lithium peroxide (space group No. 62), (001)-oriented surface, slab thickness = 9.2 Å by HSE06 => theoretical bandgap 3.97 eV [experimental value: bulk LiO (P63/mmc): optical gap 3.0 eV (powder, 295 K, UV/Vis diffuse reflectance)]
strontium magnesium germanide (SrMgGe3) (space group No. 63), (110)-oriented surface, slab thickness = 8.5 Å by HSE06 (remark: doubtful: it includes the strain energy of another functional's geometry) => γ_surf 0.75 J/m^2
niobium nickel germanide (NbNiGe) (space group No. 62), (010)-oriented surface, slab thickness = 5.6 Å by PBEsol => electronic density of states near the Fermi level (within about 0.2 eV) 0.813 states/eV per atom
ZrS3 (space group P21/m), Mg substituting for Zr, 1 in 8 by rVV10 => energy of substitution 3.71 eV
Sc2TeSe (space group P63/mmc) by LDA => electronic density of states near the Fermi level (within about 0.4 eV) 0.479 states/eV per atom
Zr-Pd-Al compound ZrPd4Al3 (space group No. 166), (10-10)-oriented surface, slab thickness = 3.8 Å by PBEsol => γ_surf 1.78 J/m^2
HgTlAsS3 (space group No. 64), Ag_Hg, site fraction 1/4 by HSE06 => theoretical widest band gap in the vicinity of the Fermi level 1.652 eV, theoretical E_gap (HOMO-LUMO) 0.000 eV
scandium nickel phosphide (ScNiP) (space group No. 62), (001)-oriented surface, slab thickness = 10.5 Å by r2SCAN => average nearest-neighbor distance ⟨dNN⟩ 2.402 Å, slab thickness between the outermost nuclei 9.555 Å, shortest interatomic contact 2.235 Å
beta-Al2TiO5 (space group Cmcm), Sn substituting for Ti, 1 in 6 by HSE06 => theoretical widest band gap in the vicinity of the Fermi level 4.945 eV, theoretical E_gap (HOMO-LUMO) 4.945 eV
molybdenum ruthenium selenide (Mo2RuSe4) (space group No. 2) by HSE06 => theoretical widest band gap in the vicinity of the Fermi level 0.958 eV, theoretical E_gap (HOMO-LUMO) 0.958 eV [experimental value: Mo2RuSe4 (Chevrel phase, R-3): band gap 1.3 eV]
sodium ozonide (space group No. 44), (010)-oriented surface, slab thickness = 16.2 Å by HSE06 => theoretical bandgap 0.00 eV
La4MoSeS2Te8 (space group Cm) by HSE06+D3(BJ) (remark: doubtful) => electronic density of states near the Fermi level (within about 0.4 eV) 0.256 states/eV per atom
Y8As4PSe3 (space group No. 166), neutral V_Y (next to 3 As, 1 P and 2 Se), vs. pure elements, 32 atoms/cell by r²SCAN+rVV10 => energy of formation 3.65 eV
strontium silicide (Sr3Si5) (space group No. 157), neutral H_i, vs. pure elements, 24 atoms/cell by HSE06 (remark: doubtful: it includes the strain energy of another functional's geometry) => energy of formation 0.12 eV
zirconium telluride (Zr5Te6) (space group No. 164), La_Zr (site 1 of 4), site fraction 1/15 by PBEsol => energy of substitution -0.30 eV
Nb-Ni compound NbNi4 (space group No. 74) by BEEF-vdW => electronic density of states near the Fermi level (within about 0.2 eV) 0.513 states/eV per atom